First-principles data

NiAs-type CoS(10-10) surface, film 8.6 angstroms in thickness
functional: DFT-LDA
calculated band gap E_g: 0.00 eV

MgLa2 (Fmmm)
functional: r2SCAN meta-GGA
atomic volume: 33.3 A^3/atom

Ag5Sn2 (P-1, No. 2), gold substitutional on silver (next to 8 Ag and 4 Sn), substitution level 1/20
functional: r2SCAN meta-GGA
density of electronic states g(E) within roughly 0.4 eV on either side of the Fermi level: 0.295 states/eV per atom

TaRh (P4/mmm)
functional: r2SCAN meta-GGA
density of electronic states g(E) within roughly 0.2 eV on either side of the Fermi level: 0.723 states/eV per atom
average Fermi velocity: 6.412 10⁵ m/s

Ag7Au2 (P-31m, No. 162)
functional: r²SCAN+D4
remark: doubtful: it includes the strain energy of another functional's geometry
heat of formation: -0.04 eV/atom

PdPt6Sn (P4/mmm, No. 123), cadmium substitutional on tin, substitution level 1/4
functional: r2SCAN meta-GGA
a: 3.977 Å
unit-cell edge length c: 7.926 Å
average nearest-neighbor distance at the 12-coordinate dopant site: 2.825 Å
volumetric strain based on volume per atom: -0.220 %

F6Mg2Pb (P-31m, No. 162), neutral fluorine vacancy, supercell of 27 atoms
functional: r2SCAN meta-GGA
average displacement of first-nearest-neighbor atoms away from the defect site: 0.145 Å
largest atomic shift in the host crystal: 0.396 Å

Mn2SiW (Fm-3m, No. 225), molybdenum substitutional on tungsten, substitution level 1/8
functional: HSE06 hybrid DFT
substitution energy: 0.10 eV

CaI3Tl (P21/m, No. 11), two-dimensional crystal, thickness 1 layer
functional: r²SCAN+rVV10
mean nearest-neighbour distance: 3.159 Å
thickness t measured between outermost atomic centres: 4.493 Å
a: 4.500 Å
lattice constant b: 12.73 Å

Ga3MnY2(10-10) surface (P63/mmc, No. 194), film 9.5 angstroms in thickness
functional: r²SCAN+rVV10
net magnetic moment μ: 0.61 Bohr magnetons per atom

CrRh2Se4 (P-1, No. 2)
functional: vdW-DF-C09
density of electronic states g(E) within roughly 0.4 eV on either side of the Fermi level: 0.482 states/eV per atom
maximum spin magnetic moment on a single atom: 3.077 μB

ordered HfS1.75Se0.25 (Cm, No. 8)
functional: rVV10
remark: doubtful
effective mass of electrons: 0.60 mₑ

NiPdSn(0 0 1) surface (P21/m, No. 11), film 12.4 angstroms in thickness
functional: r2SCAN meta-GGA
mean nearest-neighbour distance: 2.607 Å
film thickness (nucleus to nucleus): 10.18 Å
minimum interatomic distance: 2.541 Å

Rh4SbSn3Sr2 (C222, No. 21), aluminum substitutional on tin (5-fold site), substitution level 1/9
functional: HSE06 hybrid DFT
substitution energy: -0.23 eV

P2Pt2SrY(11-20) surface (P-3m1, No. 164), film 6.1 angstroms in thickness
functional: r²SCAN+SOC
density of electronic states g(E) within roughly 0.2 eV on either side of the Fermi level: 0.740 states/eV per atom

delafossite AgGaO2 (R-3m, No. 166), scandium substitutional on gallium, substitution level 1/7
functional: HSE06 hybrid DFT
calculated widest DOS gap near the Fermi level E_F: 2.250 eV
calculated energy separation between the highest filled and lowest empty states: 2.250 eV
experiment: undoped AgGaO2 (α, delafossite, R-3m): band gap 2.38 eV

ITaTe4 (P-1, No. 2), two-dimensional crystal, 2 ML
functional: r²SCAN+D3(BJ)
ionisation energy: 5.25 eV

RbAuSeS2 (C2/c), (100) surface, 12.1 Å film
functional: HSE06 hybrid DFT
calculated E_g (direct): 2.627 eV

FeSi-type RuSi (P213)
functional: DFT-LDA
calculated widest DOS gap near the Fermi level E_F: 0.210 eV
calculated energy separation between the highest filled and lowest empty states: 0.210 eV
experiment: band gap 0.31 eV (activated resistivity)

Ga4PdRh2Y(11-20) surface (R-3m, No. 166), film 8.4 angstroms in thickness
functional: DFT (PBEsol)
work function Φ: 4.43 eV

Ga2PoSe4 (I4/m, No. 87)
functional: DFT-LDA
remark: doubtful: it includes the strain energy of another functional's geometry
heat of formation: -0.44 eV/atom

Hg3Se2Te4Zn3 (Cm, No. 8), neutral mercury vacancy (site 2 of 3), 36-atom host supercell, chemical potentials taken from the elemental phases
functional: HSE06 hybrid DFT
remark: doubtful: it includes the strain energy of another functional's geometry
ΔE_f: 1.71 eV

MgRh2 (Fd-3m, No. 227), barium substitutional on magnesium, substitution level 1/8
functional: HSE06 hybrid DFT
density of electronic states g(E) within roughly 0.4 eV on either side of the Fermi level: 0.559 states/eV per atom

ordered Mg0.25Zn0.75Te (Amm2, No. 38), gold substitutional on zinc (site 2 of 2), substitution level 1/12
functional: r2SCAN meta-GGA
substitution energy: 1.65 eV

CMo2Pt (P-3m1, No. 164), sulfur substitutional on carbon, substitution level 1/9
functional: DFT (PBEsol)
density of electronic states g(E) within roughly 0.4 eV on either side of the Fermi level: 0.741 states/eV per atom

Nb5Ge (Cmmm), (010) surface, 13.5 Å film
functional: r2SCAN meta-GGA
density of electronic states g(E) within roughly 0.2 eV on either side of the Fermi level: 1.038 states/eV per atom

CdO8Sn2Zn3 (R-3m, No. 166), neutral antisite zinc on the tin sublattice, supercell of 28 atoms
functional: HSE06 hybrid DFT
calculated energy separation between the highest filled and lowest empty states: 0.573 eV
total spin moment per cell: 2 μB
maximum spin magnetic moment on a single atom: 0.472 μB

AlMg2Pt4Si3 (P-4m2, No. 115)
functional: HSE06 hybrid DFT
density of electronic states g(E) within roughly 0.4 eV on either side of the Fermi level: 0.338 states/eV per atom

Hf3VO8 (C2/m), P substituting for O (site 3 of 3), 1 in 32
functional: r2SCAN meta-GGA
total spin moment per cell: 3 μB
maximum spin magnetic moment on a single atom: 0.866 μB

O4UY (I41/amd, No. 141), neutral lithium at an interstitial site, supercell of 24 atoms
functional: LDA+U
remark: doubtful
density of electronic states g(E) within roughly 0.4 eV on either side of the Fermi level: 0.126 states/eV per atom
DOS spin polarization near E_F: 97.58 %

Pd2Te3 (P-3m1, No. 164)
functional: r2SCAN meta-GGA
density of electronic states g(E) within roughly 0.2 eV on either side of the Fermi level: 0.538 states/eV per atom

CsCl-type CoSi, magnesium substitutional on cobalt, substitution level 1/16
functional: OFR2
density of electronic states g(E) within roughly 0.4 eV on either side of the Fermi level: 0.601 states/eV per atom
DOS spin polarization near E_F: -46.54 %
total spin moment per cell: 8.802 μB
maximum spin magnetic moment on a single atom: 0.677 μB